DFT results

| Formula | Symmetry | Case | Method | Enthalpy of formation [eV per atom] | lab value |
|---|---|---|---|---|---|
| Ra3Mo2O5N2 | I4/mmm | - | r²SCAN | -2.0 | - |
| ordered Rb0.5Li0.5LuS2 | R-3m | - | r2SCAN+rVV10 | -2.1 | - |
| TcO(SeO3) | C2/m | without spin polarization | r2SCAN+rVV10 | -1.1 | - |
| RbKPtC2 | Pnma | - | r2SCAN+rVV10 | -0.1 | - |
| KTcO(AsO4) | C2/c | - | HSE06 | -1.6 | - |
| NiSeS | P2/m | - | r²SCAN | -0.3 | - |
| ordered Mg0.5Cd0.5S | I-42d | - | r2SCANh | -1.3 | - |
| Mn2Al | P6/mmm | - | PBE | -0.1 | - |
| U4Be2C3 | R-3m | - | r²SCAN | -0.2 | - |
| Cs2Te | Fm-3m | - | r²SCAN | -1.2 | Cs2Te (Pnma): formation enthalpy -363 kJ/mol (at 298.15 K, by solution calorimetry) |
| MgNiGa2 | Fm-3m | - | r²SCAN | -0.1 | - |
| HgAu2S2 | P2_1 | - | r²SCAN | -0.2 | - |
| RbNaNiO3 | C2/c | - | r²SCAN | -1.3 | - |
| Ba2GaGeN | P2_1/m | - | r²SCAN | -0.8 | - |
| AgAsP2S6 | P-31c | - | r2SCAN+rVV10 | -0.2 | - |
| Mg3WN4 | Cmcm | - | r²SCAN | -1.0 | - |